Calculated properties

- ordered Ba₀.₅Sr₀.₅TiO₃ in Amm2, under uniaxial strain of -1.5% in the [010] direction: PBE unit-cell parameter a 3.958 Å, cell parameter along the b axis 7.800 Å, lattice parameter c 8.424 Å, calculated density 5.320 g/cm^3, mean NN distance 2.058 Å, min. Ba–1NN distance 2.744 Å
- Pt3PdSi2 in Amm2, -2% biaxial strain in the (010) plane: PBEsol unit-cell parameter a 7.024 Å, cell parameter along the b axis 11.47 Å, lattice parameter c 6.302 Å, calculated density 14.67 g/cm^3, mean NN distance 2.418 Å, min. Pd–1NN distance 2.454 Å
- alpha-AuO₂F₆, ε_biax = +1.5% in the (001) plane: r²SCAN+D3(BJ) unit-cell parameter a 4.791 Å, cell parameter along the b axis 5.038 Å, lattice parameter c 5.009 Å, calculated density 4.978 g/cm^3, mean NN distance 1.751 Å, min. F–1NN distance 1.918 Å; vs measured: AuO2F6 (P-1): a = 4.933, b = 4.973, c = 5.006 Å (diffraction, on the paper's own axes)
- EuTm₂O₄ (europium thulium oxide) in Pnma: PBE+U unit-cell parameter a 10.05 Å, cell parameter along the b axis 3.372 Å, lattice parameter c 11.85 Å; vs measured: a = 9.99 Å (powder X-ray diffraction, on the paper's own axes)